When TbPtP [P-6m2] is calculated with hybrid DFT (HSE06), the calculated band gap is 0.0 eV.

When LaInSe2 [Pmc21] is calculated with DFT (PBEsol), the calculated band gap is 0.0 eV.

We ran hybrid DFT (HSE06) on the (100) face of magnesium zinc selenide (Mg<sub>2</sub>Zn<sub>3</sub>Se<sub>5</sub>) [I-4m2] (film 6.1 angstroms in thickness) and found that its calculated band gap is 2.9 eV.

We ran HISS on the (0001) face of MgGa<sub>2</sub> intermetallic [P6<sub>3</sub>/mmc] (film 13.6 angstroms in thickness) and found that its calculated band gap is 0.0 eV.

We ran HSE06+D3 on Zr<sub>2</sub>S<sub>3</sub>Se [Pmn2<sub>1</sub>] and found that its calculated band gap is 1.5 eV.

When Sn<sub>2</sub>GeC [P-4m2] is calculated with WC, the calculated band gap is 0.0 eV.

When NiAs-type BaO is calculated with HSEsol, the calculated band gap is 3.7 eV. In experiments on BaO (Fm-3m), the band gap is 3.95 eV.

When Nb<sub>3</sub>W<sub>6</sub>TaMo<sub>2</sub> intermetallic [Immm] is calculated with HISS, the calculated band gap is 0.0 eV.

When the (10-10) face of SrIrRh<sub>2</sub>Ga<sub>4</sub> intermetallic [R-3m] (film 6.1 angstroms in thickness) is calculated with hybrid DFT (HSE06), the calculated band gap is 0.0 eV.

When Sr<sub>2</sub>NH [P-3m1] is calculated with hybrid DFT (HSE06), the calculated band gap is 2.6 eV.

We ran DFT (PBEsol) on PtNiSi [P4/nmm] and found that its calculated band gap is 0.0 eV. Experiment gives PtNiSi (P-62m) a band gap of 0 eV (metallic, no gap).

When the (110) surface of Sc2InAlN4 [P4/mmm] (4.4 Å film) is calculated with r²SCAN+D3(BJ)-ATM, the calculated band gap is 0.8 eV.

We ran hybrid DFT (HSE06) on MgZnCd<sub>3</sub>STe<sub>4</sub> [Cc] and found that its calculated band gap is 1.6 eV.

When the (010) face of sodium copper fluoride (Na<sub>2</sub>CuF<sub>4</sub>) [P2<sub>1</sub>/c] (film 4.6 angstroms in thickness) is calculated with DFT (LDA), the calculated band gap is 0.9 eV.

When the (110) surface of RbAuC2 [P4/mmm] (15.8 Å film) is calculated with HSE12+SOC, the calculated band gap is 2.9 eV.

When the (11-20) face of hafnium zirconium nitride (HfZrN) [P3m1] (film 4.8 angstroms in thickness) is calculated with mBEEF, the calculated band gap is 0.0 eV.